- IrMo<sub>2</sub>O<sub>6</sub> (P-3m1, #164): HSE06 (remark: not the ground state) magnetic moment 0.4 μ_B/atom
- Al<sub>2</sub>Ti<sub>6</sub>O (P-3m1, #164): PBEsol+DMFT largest screened d-shell local moment in the paramagnetic phase 0.228 μB, maximum instantaneous local moment of a d shell 1.650 μB, QP mass enhancement 1.299
- WLiNa<sub>2</sub>O<sub>3</sub>H<sub>3</sub> (R3, #146): r2SCAN formation energy from the elements -1.3 eV per atom
- Ni<sub>7</sub>Cr (P4/mmm, #123): MEAM (force field) incompressibility 186 GPa
- TiRuSi (Pnma), -2% uniaxial strain along [010]: PBEsol atomic volume 14 Å3/atom [observed: unstrained TiRuSi (Ima2): volume = 14.16 Å³/atom (diffraction)]
- ordered Mg<sub>0.5</sub>Cd<sub>0.5</sub>S (P3m1, #156), on the lattice of MgZnS2: HSE06 effective mass of electrons 0.23 m0
- Pt3Cu4Sn (C2/m): r2SCAN+rVV10 electronic DOS in a window of about ±0.2 eV centered on the Fermi energy 0.311 states/eV per atom
- RuCeSbO (P4/nmm, #129): HSE06 atomic volume 20 Å3/atom
- Sn<sub>3</sub>VS<sub>4</sub>Te<sub>4</sub> (P3m1, #156): TPSS magnetic moment 0.1 μ_B/atom
- PtSnS<sub>4</sub> (I4<sub>1</sub>md, #109), on the lattice of TiPtS4: HSE06 computed E<sub>g</sub> 0.0 eV
- Pt<sub>3</sub>Ti<sub>3</sub>GeSi<sub>2</sub> (Imm2, #44): r2SCAN lowest photon energy hν with α ≥ 10 μm⁻¹ 2.086 eV, spectral reflectance at 589 nm 55.03 %, index of refraction at 589 nm 6.699, extinction coefficient k at 589 nm 0.565, index of refraction at 193 nm 1.938, extinction coefficient k at 193 nm 2.549
- AuSb (P2<sub>1</sub>/m, #11): BLYP (remark: doubtful: it includes the strain energy of another functional's geometry) formation energy from the elements 0.1 eV per atom
- Fe7Pt (I4/mmm): PBEsol+SOC computed E<sub>g</sub> 0.0 eV
- La2ScGaO6 (C2/m): evGW0@r2SCAN computed E<sub>g</sub> 6.0 eV
- Nb<sub>6</sub>Ti<sub>7</sub>Li<sub>2</sub>O<sub>30</sub> (P3, #143), -4.5% uniaxial strain along [1-100]: PET-OMat-S+D3(BJ) (machine-learned potential) atomic volume 12 Å3/atom
- Ga<sub>2</sub>Cu<sub>3</sub>Pt<sub>2</sub> (R3m, #160), -1.5% uniaxial strain along [0001]: r2SCAN-L electronic DOS in a window of about ±0.2 eV centered on the Fermi energy 0.392 states/eV per atom
- RuLa<sub>3</sub>Mg (Pm-3m, #221), on the lattice of MgLa3Fe: r2SCAN mean nearest-neighbour distance 2.889 angstrom, ⟨d⟩ from the Ru site to its 6 NNs 2.668 angstrom
- LiLuSSe (C2/m, #12): AM05 (remark: doubtful: it includes the strain energy of another functional's geometry) formation energy from the elements -1.7 eV per atom
- SnPbGe3Si (Cm), Cm order with 57% unlike pairs: WC (remark: doubtful: it includes the strain energy of another functional's geometry) formation energy from the elements 0.2 eV per atom
- CrTi<sub>2</sub>CN<sub>2</sub> (Fmm2, #42): MS-B86bl magnetic moment 0.0 μ_B/atom
- C<sub>7</sub>H<sub>7</sub>Cl<sub>2</sub>CuN<sub>7</sub> (P-1, #2), at 1.5 GPa: rVV10 (remark: doubtful: the cell isn't fully relaxed) atomic volume 11 Å3/atom [observed: C7H7Cl2CuN7 (P-1) at ambient pressure: volume = 12.40 Å³/atom (173 K, diffraction)]
- AgPd<sub>2</sub>La<sub>2</sub> (Cmmm, #65), -3% biaxial strain in the (001) plane: r2SCAN atomic volume 24 Å3/atom
- C<sub>12</sub>H<sub>18</sub>Cd<sub>2</sub>Cl<sub>4</sub>N<sub>6</sub>S<sub>2</sub> (P-1, #2): PBEsol+D3 (remark: doubtful) directional harmonic mean hole mass ⟨1/m<sub>h</sub>*⟩⁻¹ 5.313 m0
- ZnTl3AsSe4 (P1), -0.5% biaxial strain in the (001) plane: HSE06 largest Tl–ligand distance in the first coordination shell 2.719 angstrom, perpendicular strain ε<sub>⊥</sub> along the (001) normal 0.317 %
- Hf2ZrCr3N6 (P-62m), on the lattice of Hf2ZrMo3N6: TPSS (remark: doubtful: the average over energy may be far from the value at the Fermi level itself, and can even change the other way) electronic DOS in a window of about ±0.4 eV centered on the Fermi energy 0.757 states/eV per atom
- orthorhombic magnesium silicon nitride: PBEsol atomic volume 11 Å3/atom
- SnPd<sub>2</sub>SrP (I4mm, #107): PBEsol atomic volume 20 Å3/atom
- SnO<sub>2</sub> (stannic oxide) (I-42d, #122): PBEsol min. optical phonon freq. at Γ (imag. as negative) 109.4 cm⁻¹, mean electronic dielectric constant ε<sub>∞</sub> 3.028, n<sub>∞</sub> (orientational average) 1.740, linear birefringence (e-ray index minus o-ray index) 0.001 [observed: SnO2 (P42/mnm): electronic permittivity = 4.1 (approximate value), refractive index = 2 (mean index); SnO2 (cassiterite (rutile), P42/mnm): size of the birefringence = 0.097 (at 589 nm)]
- Mg<sub>4</sub>CsSbAs<sub>2</sub> (P4/mmm, #123), +2% biaxial strain in the (100) plane, other dimensions held: r2SCAN E(ε) − E(0) 4.551 meV per atom, mean biaxial stress (tension positive) 1.236 GPa
- 15R-zinc sulphide: Stillinger-Weber (force field) atomic volume 20 Å3/atom [observed: volume = 19.85 Å³/atom (15-layer polytype, diffraction)]
- RbErS2 (R-3m), -1% uniaxial strain along [1-100]: PBEsol magnetic moment 0.8 μ_B/atom
- Fe2TeSeS2 (Pm), at 12 GPa: rMS-RPBEl (remark: doubtful: the gap is so narrow that the bands may be crossed or inverted) computed E<sub>g</sub> 0.1 eV